DFT results

At the LDA level, CaLa₂FeO₆ (#148) shows a net spin moment of 0.2 μB/atom.
According to rigid-ion Morse (force field), ScAlO₃ (#127) has a volume per atom of 10 Å^3/atom. In the lab, ScAlO3 (Pnma) shows a volume of 9.30 Å³/atom (293 K, diffraction).
According to MACE-MPA-0 (machine-learned potential), CsCl-type NiSi has an energy relative to the P213 phase of 175.4 meV per atom.
According to PBEsol+U, cubic PbTiO₃ (#221) has a hole effective mass (harmonic mean over directions) of 0.427 m₀.
According to PET-MAD-S 1.6 (machine-learned potential), P₃Se₂S (#164) has a Hill shear modulus of 22.46 GPa, an isotropic Young's modulus in the Voigt–Reuss–Hill (VRH) scheme of 61.94 GPa, a second-order elastic constant C11 of 121.5 GPa, a second-order elastic constant C12 of 66.19 GPa, a second-order elastic constant C13 of 73.84 GPa and a second-order elastic constant C33 of 97.61 GPa.
At the r2SCAN0 level, Al₃P₂Sb (#44) (on the lattice of Ga3P2Sb) shows a theoretical smallest direct gap of 2.343 eV.
At the SevenNet-l3i5 (machine-learned potential) level, Ta₄N₅ (#87) shows a volume per atom of 11 Å^3/atom.
According to PBEsol, Ru₅Ir (#187) (+2.4% uniaxial strain along [1-100]) (remark: doubtful: the k-mesh, or the interpolation on it, may be too coarse) has a near-Fermi-level density of states (DOS, window half-width ≈ 0.2 eV) of 0.817 states/eV per atom.
At the GFN1-xTB (tight binding) level, wurtzite GaN (#186) (-1.5% biaxial strain in the (11-20) plane) (remark: without LO-TO splitting) shows a maximum zone-center phonon frequency (no LO-TO splitting) of 481 cm⁻¹. As measured, unstrained GaN (P63mc) has a highest zone-centre phonon of 692 cm⁻¹ (300 K, inelastic x-ray scattering).
According to PBEsol, CSi₅ (#156) has a formation enthalpy of 0.3 eV per atom.
According to r2SCAN, LaPd₂P₂ (#139) has a near-Fermi-level density of states (DOS, window half-width ≈ 0.2 eV) of 0.288 states/eV per atom.
According to PBE+D2, CuFeC₂O₆ (#148) (-2.25% biaxial strain in the (0001) plane, other dimensions held) has a theoretical band gap of 0.0 eV.
According to PBE, In (Fm-3m) (remark: doubtful) has a mean magnitude of the group velocity on the Fermi surface of 13.65 10⁵ m/s.
At the PBEsol level, MgZn₂Te₃ (#8) (+3% uniaxial strain along [100]) (remark: without LO-TO splitting) shows a maximum zone-center phonon frequency (no LO-TO splitting) of 277 cm⁻¹.
At the PBEsol level, ZrSnS₂Se₂ (#156) shows a theoretical smallest direct gap of 1.091 eV.
At the PBE level, MgCu₂TiO₄ (#187) shows a spin polarization near EF of -24.31 %.